DFT results

formula; symmetry; system; experiment; method; calculated band gap [eV]
Ba2 O6 Sn1 Ti1; Fm-3m; -; -; GW (G₀W₀@PBEsol); 4.3
barium oxide; P4/nmm; -; BaO (cubic, Fm-3m): band gap = 3.8 eV (300 K); HSE06@PBE; 5.1
sinoite (disilicon dinitride oxide); -; +3% biaxial strain in the (100) plane; -; r2SCAN; 5.0
ordered Hf0.5Ti0.5W2; F-43m; +3% shear strain between [001] and [110]; -; PBE; 0.0
Ba2 O6 Sc1 Ta1; P4/mmm; -; Ba2 O6 Sc1 Ta1 (Fm-3m): band gap = 4.66 eV (powder, diffuse reflectance); HSE03; 2.1
ordered W0.5Mo0.5SSe; P3m1; -; W0.5Mo0.5SSe (alloy, P63/mmc): optical gap = 1.74 eV (nanostructure, UV-Vis absorbance); HSE06@PBE; 1.2
Ga8Te3Se3S2; P3m1; -; -; HSE06@PBE; 0.7
Cl6 Cs1 K1 Sn1; F-43m; -; -; GW (G₀W₀@PBE); 5.1
AuO2; Fmmm; +1.5% biaxial strain in the (001) plane; -; rev-vdW-DF2; 0.0
ordered Mg0.25Cd0.25Zn0.5O; P3m1; -; -; HSE06; 1.9
C5 Si4 V1; Imm2; -; -; PBE; 0.0
zinc-blende Si0.5Ge0.5; -; +1.6% biaxial strain in the (110) plane, other dimensions held; Si0.5Ge0.5 (alloy, amorphous): optical gap = 1.45 eV (film, hydrogenated a-Si,Ge:H, about 50 at.% Ge, glow discharge, Tauc plot); WC; 0.4
O6 Sn1 Ti2; C222; -; -; HSE06; 5.2
Fe2 Ir1 Os1 Ta4; R-3m; -3.6% uniaxial strain along [0001]; -; PBE; 0.0
ordered Sn0.5Ge0.5O; P4/nmm; -; -; r2SCAN+rVV10; 0.9
CoPd3Ge2Si2; Pm; at 6 GPa; -; rSCAN; 0.0
ordered In0.75Al0.25N; Cm; +0.75% biaxial strain in the (001) plane; -; HSE06@PBE; 1.3
3C-silicon carbide; -; -; band gap = 2.2 eV (β (cubic, diamond-type)); PBE; 1.4
Bi1 Li4 Nb2 O12 Ta1; R3; -; -; PBE0@PBE; 4.3
PtNi3GeSi3; Pm; +4.5% biaxial strain in the (010) plane, other dimensions held; -; WC; 0.0
Mo1 Nb1 S4; P-3m1; +0.8% biaxial strain in the (0001) plane; -; LDA; 0.0
Fe4 Mn1 Ni3 Pt2; P4mm; -; -; PBE; 0.0
STO; Amm2; -2% biaxial strain in the (010) plane; unstrained SrTiO3 (Pm-3m): band gap = 3.2 eV (powder, photoelectrochemical photocurrent spectrum); PBE; 2.0
Mo1 Re1 S3 Se1; -; atomically thin sheet, +1.5% uniaxial strain along a shortest lattice vector, other dimensions held; -; r2SCAN; 0.0
ordered Ga0.8Al0.2As; Imm2; -0.75% uniaxial strain along [100]; Ga0.8Al0.2As (alloy, F-43m): band gap = 1.7 eV (film, host layers of quantum well solar cell); PBE+D3; 0.6
Al2 Ge2 La1 Rb1; Pmm2; on the lattice of CsLaAl2Ge2; -; PBE; 0.0
ordered BaZr0.5Ti0.5O3; Amm2; -; BaZr0.5Ti0.5O3 (alloy, Pm-3m): band gap = 3.3 eV (diffuse reflectance); HSE06+D3(BJ)-ATM; 4.3
ordered Ge0.5Si2.5N4; Pm; -1% biaxial strain in the (010) plane; -; r2SCAN; 4.7
C1 N3 Nb2 V2; Imm2; +3% uniaxial strain along [001]; -; PBE; 0.0
zirconium silicate; F-43m; on the lattice of TiSiO4; unstrained ZrSiO4 (amorphous): band gap = 6.0 eV; PBE0; 7.4
cadmium oxide; -; atomically thin sheet, -1.2% biaxial strain in its plane; -; HSE06; 1.0
cadmium fluoride; P42/mnm; -; CdF2 (cubic fluorite, Fm-3m): band gap = 8.0 eV; r2SCAN; 3.6